Simulation summary

Q: What does GGA-PBEsol give for rutile SnO2 (space group P42/mnm)?
A: The lattice parameter a is 4.762 Å, the cell parameter along the c axis is 3.206 Å, the D_calc is 6.885 g/cc and the mean distance to the closest neighbouring atom is 2.062 Å.
Experiment gives SnO2 (P42/mnm) a = 4.737, c = 3.186 Å (rutile, diffraction) and a density of 6.9 g/cm³ (cassiterite, specific gravity).

Task: estimate the LAK result for Al₁₁RuTa₄ (space group C222).
Answer: calculated band-gap energy 0.0 eV

Task: estimate the MACE-MPA-0 (machine-learned potential) result for FeMnPdPt (space group P4mm) (remark: not the ground state).
Answer: B0 170 GPa

Task: estimate the GGA-PBEsol result for PdPtSi (space group F4̄3m) ((001) in-plane biaxial strain of +1.5%) (remark: doubtful).
Answer: energy relative to the unstrained structure 2.470 meV/atom

Task: estimate the r²SCAN result for Sr3Cr2O5F2 (space group I4/mmm).
Answer: maximum local spin moment 2.740 Bohr magnetons

Task: estimate the DFT-LDA result for InNi₂Sc (space group Fm3̄m).
Answer: electronic density of states near the Fermi level (within about 0.2 eV) 0.586 states/eV per atom and ⟨vF⟩ 5.003 10⁵ m/s

Q: What does r²SCAN give for CrMnTe₂ (space group Pmma) (starting from the Pmma phase) (remark: doubtful: it relaxed to a cell whose proportions differ from the given one's by over 8%)?
A: The electronic density of states near the Fermi level (within about 0.2 eV) is 0.419 states/eV per atom, the spin polarisation in the vicinity of the Fermi level is 54.34 % and the maximum local spin moment is 4.398 Bohr magnetons.

Task: estimate the HSE06@PBE result for HfO₆Pb₂Zr (space group P4/mmm).
Answer: calculated lowest direct band-gap energy E_dir 3.511 eV

Task: estimate the GGA-PBE result for YAl3N4 (space group Cmmm) (+1.5% biaxial strain in the (001) plane).
Answer: min. optical phonon freq. at Γ (imag. as negative) 94.41 cm^-1 and one-third of the trace of the high-frequency dielectric tensor 7.061

Task: estimate the r²SCAN result for L10 iron palladium (pressurized to 5 GPa).
Answer: min. optical phonon freq. at Γ (imag. as negative) 176.6 cm^-1

Task: estimate the optB88-vdW result for B₇N₈Sc (space group Cmm2).
Answer: calculated band-gap energy 1.7 eV

Task: estimate the PBE0@PBE result for CdS₃SeZn₃ (space group Cm) ((001) in-plane biaxial strain of +0.8%).
Answer: calculated band-gap energy 3.2 eV

Q: What does r²SCAN give for As₂CaMg₂ (space group P3̄m1)?
A: The c33 is 95.97 GPa, the c44 is 43.44 GPa, the Voigt-Reuss-Hill Poisson ratio ν_VRH is 0.202, the isotropic aggregate VP is 5.678 km/s, the transverse sound velocity vt of the polycrystalline aggregate is 3.469 km/s and the Debye temperature from elastic constants is 399.4 K.

Task: estimate the GGA-PBEsol result for Ga₃InSb₄ (space group P4̄m2).
Answer: B0 49 GPa

Task: estimate the GGA-PBEsol result for Cd₂MgO₃ (space group P3̄m1) ((0001) in-plane biaxial strain of -1%).
Answer: volume 12 Å³/atom

Task: estimate the MACE-MPA-0 (machine-learned potential) result for AuCa₆N₂Si (space group Fm3̄m).
Answer: modulus of rigidity (Hill average) 34.63 GPa, Young's modulus (Voigt–Reuss–Hill average) 86.03 GPa, c11 94.76 GPa, c12 35.99 GPa, c44 38.66 GPa and Voigt-Reuss-Hill Poisson ratio ν_VRH 0.242